Simulation summary

When HfZr (space group P-6m2) (+1% biaxial strain in the (0001) plane) is calculated with revPBE, the density of states within about 0.2 eV of the Fermi energy is 0.897 states/eV per atom, the mean magnitude of the group velocity on the Fermi surface is 3.233 10⁵ m/s, the strain energy is 2.400 meV atom⁻¹ and the average of the two in-plane principal stresses (tension taken as positive) is 1.759 GPa. We ran PBEsol on zinc-blende Si0.5Ge0.5 ((110)-plane biaxial strain: +2.4%) and found that its V/N is 22.0 Å³ per atom. When cinnabar CdTe (space group P3121) is calculated with HSE06 (remark: doubtful: the step to a band edge, which was taken from another method's bands, may not hold here), the computed band-gap energy is 0.94 eV. In the lab, CdTe (zincblende, F-43m) shows a band gap of 1.49 eV (298 K, direct). We ran PBEsol on monoclinic In2SiGeO7 (space group Cm) (-0.8% [001] uniaxial strain) and found that its effective mass of electrons is 0.29 m_e. We ran MACE-MPA-0 (machine-learned potential) on protoenstatite (MgSiO3) and found that its V/N is 11.2 Å³ per atom. In experiments on it, the volume is 11.19 Å³/atom (diffraction). We ran PBEsol on orthorhombic NaAs (space group P2_12_12_1) (at a pressure of 1 GPa) and found that its hole effective mass (harmonic mean over directions) is 0.577 m_e. When hexagonal Gd2O3 (space group P-3m1) ((0001)-plane biaxial strain: +2%) is calculated with WC, the net spin moment is 2.80 μB/atom. When Rb2PbCdCl6 (space group P4/mmm) is calculated with HSE06@PBE, the computed smallest direct gap is 3.030 eV. When HfZr3O8 (space group P-4m2) (+3% biaxial strain in the (001) plane, other dimensions held) is calculated with BLYP, the computed smallest direct gap is 3.709 eV. When In2SeS (space group R3m) is calculated with LDA, the effective mass of electrons is 0.09 m_e. When wurtzite CdS (space group P6_3mc) is calculated with SevenNet-l3i5+D3(BJ) (machine-learned potential), the second-order elastic constant C44 is 10.77 GPa, the Poisson's ratio (Hill) is 0.399, the longitudinal wave speed cL in a polycrystal is 3.981 km/s, the transverse sound velocity vt of the polycrystalline aggregate is 1.633 km/s and the Debye temperature from elastic constants is 187.5 K. When it is measured, the C44 is 14.58 GPa (wurtzite, single crystal, 300 K, adiabatic), the Poisson's ratio is 0.38 (hexagonal, polycrystal, 293 K), the longitudinal speed of sound is 4.24 km/s (wurtzite), the transverse speed of sound is 1.76 km/s and the Debye temperature is 215 K (from elastic constants, low-temperature limit, T = 0). When Mg5STe4 (space group R3m) is calculated with PBEsol, the V/N is 31.6 Å³ per atom. We ran PBE on rhombohedral Ca2CdZn2O5 (space group R3m) and found that its computed band-gap energy is 0.99 eV. When tetragonal Nb4VN5 (space group I4/mmm) is calculated with PBEsol, the density of states within about 0.2 eV of the Fermi energy is 0.554 states/eV per atom, the spin polarization P close to the Fermi level is 16.16 % and the largest local magnetic moment (spin contribution) is 0.803 μ_B. We ran HSE06 on tetragonal ordered Cd0.5Zn0.5S (space group P-4m2) (-1% [110] uniaxial strain) and found that its computed band-gap energy is 2.34 eV. When tetragonal Hf4CP4 (space group I4/mmm) is calculated with PBEsol, the lattice parameter along the a axis is 4.554 Å, the lattice parameter c is 20.23 Å, the D_calc is 6.729 g cm⁻³, the mean nearest-neighbour distance is 2.426 Å, the minimum distance from Hf to its nearest neighbors is 2.277 Å and the longest Hf–X distance (X = first-shell neighbor) is 2.516 Å.